With r²SCAN, we obtain for Li2Cd2Se3 (space group P4_2/nmc, #137) a bulk modulus of 43 GPa.

Calculations on Rb2MoRu3As4 (space group C222) with r²SCAN yield a bulk modulus of 39 GPa.

With r²SCAN+rVV10, we obtain for K6F7 (space group P-1) a bulk modulus of 21 GPa.

With r²SCAN, we obtain for Ba(BF4)2 (space group C2/m, #12) a bulk modulus of 43 GPa.

With r²SCAN, we obtain for Ca2HgTeO6 (space group P-1, #2) a bulk modulus of 82 GPa.

With r²SCAN, we obtain for LuBiO4 (space group P-1, #2) a bulk modulus of 112 GPa.

Calculations on TiNiP (space group Pnma, #62) with GGA-PBE yield a bulk modulus of 192 GPa.

With r²SCAN, we obtain for ScAl(BO3)2 (space group P312, #149) a bulk modulus of 194 GPa.

With r²SCAN+rVV10, we obtain for W4Si8N16Se3 (space group P1) a bulk modulus of 77 GPa.

Calculations on Rb2PtTe2 (space group Immm, #71) with r²SCAN+rVV10 yield a bulk modulus of 27 GPa.

Calculations on ReCo (space group Pmma, #51) with GGA-PBE yield a bulk modulus of 322 GPa.

Calculations on ScF3 (space group Pm-3m) with r²SCAN yield a bulk modulus of 99 GPa. Measurements on it find a bulk modulus of 61 GPa (290 K, neutron powder diffraction).